diarsenic triselenide, silicon at the arsenic position (6-fold site) in a sheet, 6.25% Si by r2SCAN (remark: doubtful) => total spin magnetic moment of the cell 0.487 μ_B, maximum site-projected spin moment 0.025 μ_B
C54 Al2Ru, tellurium at the aluminum position, 1 in 32 by r2SCAN => total spin magnetic moment of the cell 1.012 μ_B, maximum site-projected spin moment 0.191 μ_B
Br2I4Rb2Tc in C2/m, (110)-oriented surface, 12.3 Å film by MACE-MPA-0 (machine-learned potential) => surface formation energy 0.02 J/m²
NSb2Sr4, film with its surfaces parallel to the (100) planes, about 10 Å thick (on the ordered crystal's own axes), with P for the outermost Sb by AM05 => D(E) averaged from about 0.2 eV below to about 0.2 eV above EF 1.026 states/eV per atom
Cu8MgY3 in Cm, palladium at the copper position (site 3 of 4), 1 in 24 by r2SCAN+SOC (remark: doubtful: it includes the strain energy of another functional's geometry) => ΔE_sub -1.11 eV
Co3Zn in R-3m, (11-20)-oriented surface, 6.3 Å film by HSE06 (remark: doubtful: it includes the strain energy of another functional's geometry) => surface formation energy 1.69 J/m²
MgPb2SSe2 in P3m1, (11-20)-oriented surface, 8.2 Å film by PBEsol => IP 4.96 eV
GeNi4Si3Ti4 in Pm by PBEsol (remark: doubtful: the average over energy may be far from the value at the Fermi level itself, and can even change the other way) => D(E) averaged from about 0.4 eV below to about 0.4 eV above EF 0.536 states/eV per atom
NbTa2 in P-3m1, (10-10)-oriented surface, 12.0 Å film by WC (remark: doubtful: it includes the strain energy of another functional's geometry) => surface formation energy 2.91 J/m²
Hf2ZrTiPt4S16 in C2/m by HSE06+D3 => average distance from Zr to its 6 nearest neighbors 2.544 Å, average distance from Ti to its 6 nearest neighbors 2.427 Å
AgCuK2Mg2Se4 in P-1 by HSE06+BSE => index of refraction at 589 nm (excitons included) 2.495
Mg5PdAg4, (101) film, about 13 Å thick ({510} on the underlying cubic axes), with Li for the outermost Ag by PBEsol => vacuum work function 3.34 eV
Ag3AlZn3 in P6_3/m, neutral aluminum antisite on the zinc site, 28-atom cell by HSE06 => D(E) averaged from about 0.4 eV below to about 0.4 eV above EF 0.215 states/eV per atom
CSe5Y6 in C2/m by PET-OMat-S (machine-learned potential) => formation enthalpy -1.63 eV atom⁻¹
FeB4 in P63/mmc, O substituting for B (7-fold site), 1 in 32 by PBEsol => lattice parameter along the a axis 2.858 Å, lattice parameter c 10.06 Å, average distance from the dopant site to its 7 nearest neighbors 2.035 Å, ΔV_atom/V_atom 1.923 %
Pd2Si2Y in I4/mmm, (100)-oriented surface, 8.2 Å film by SevenNet-0 (machine-learned potential) => surface formation energy 1.16 J/m²
rubidium bisulfide in P2_1/m, (010)-oriented surface, 5.0 Å film by HSE12s => E_vac − E_CBM 1.50 eV
BiC2GeTi4 in P-6m2 by HSEsol => D(E) averaged from about 0.4 eV below to about 0.4 eV above EF 0.474 states/eV per atom
AsRhZr in F-43m, neutral zirconium antisite on the rhodium site, 24-atom cell, from the pure elements by r2SCAN (remark: doubtful: it includes the strain energy of another functional's geometry) => E_form 6.11 eV
O5Sc6 in C2/m, neutral oxygen monovacancy (site 2 of 3), 33-atom cell, O-rich by LDA (remark: doubtful: it includes the strain energy of another functional's geometry) => E_form 7.18 eV
W2TiVO8 in Imm2, (010) surface, 10.1 Å film by HSE06 (remark: doubtful: it includes the strain energy of another functional's geometry) => surface formation energy 0.28 J/m²
Cl8CrLi5 in Cmmm, neutral chlorine monovacancy (next to 5 Li), 28-atom cell, from the pure elements by r2SCAN => E_form 2.96 eV
CaP2Zn2 in P-3m1, (10-11)-oriented surface, 6.1 Å film by HSE06@PBE => IP 5.33 eV [measured: CaP2Zn2 (P-3m1): ionisation energy 5 eV (powder, photoelectron yield spectroscopy)]
Au3InMg2Y3 in Cm, mercury at the gold position (next to 2 In, 4 Mg and 3 Y), 1 in 9 by r2SCAN+SOC => D(E) averaged from about 0.4 eV below to about 0.4 eV above EF 0.576 states/eV per atom
CHfSZr in P-6m2, germanium at the carbon position, 1 in 8 by vdW-DF-cx (remark: doubtful: it includes the strain energy of another functional's geometry) => ΔE_sub 2.84 eV
Nb5C4N in R-3m, neutral N-on-C antisite (site 2 of 2), 40-atom cell, from the pure elements by r2SCAN => E_form -1.06 eV
Au2SnSrZn in I-4m2, cobalt at the zinc position, 1 in 5 by PBEsol => D(E) averaged from about 0.4 eV below to about 0.4 eV above EF 0.523 states/eV per atom, spin polarisation of the electronic states near the Fermi level -14.27 %, total spin magnetic moment of the cell 0.952 μ_B, maximum site-projected spin moment 1.067 μ_B
Y2Pt4NiGa3 in C222, Al substituting for Ga (8-fold site), 1 in 9 by r2SCAN+SOC (remark: doubtful: it includes the strain energy of another functional's geometry) => ΔE_sub -0.41 eV
CuF6NaTi in P312 by HSE06 (remark: doubtful: two programs disagree under PBEsol) => optical constant k at λ = 193 nm 0.020
NbRh8 in I4/mmm, (110)-oriented surface, 11.4 Å film by HSE06 (remark: doubtful: it includes the strain energy of another functional's geometry) => surface formation energy 2.44 J/m²
As2Ga5PSb2 in I-4m2 by r2SCAN+SOC (remark: doubtful: it includes the strain energy of another functional's geometry) => formation enthalpy -0.33 eV atom⁻¹
Co2Fe2Ga2IrNi in P-4m2, copper at the nickel position, 1 in 4 by r2SCAN => D(E) averaged from about 0.4 eV below to about 0.4 eV above EF 0.427 states/eV per atom, spin polarisation of the electronic states near the Fermi level -27.71 %, maximum site-projected spin moment 3.114 μ_B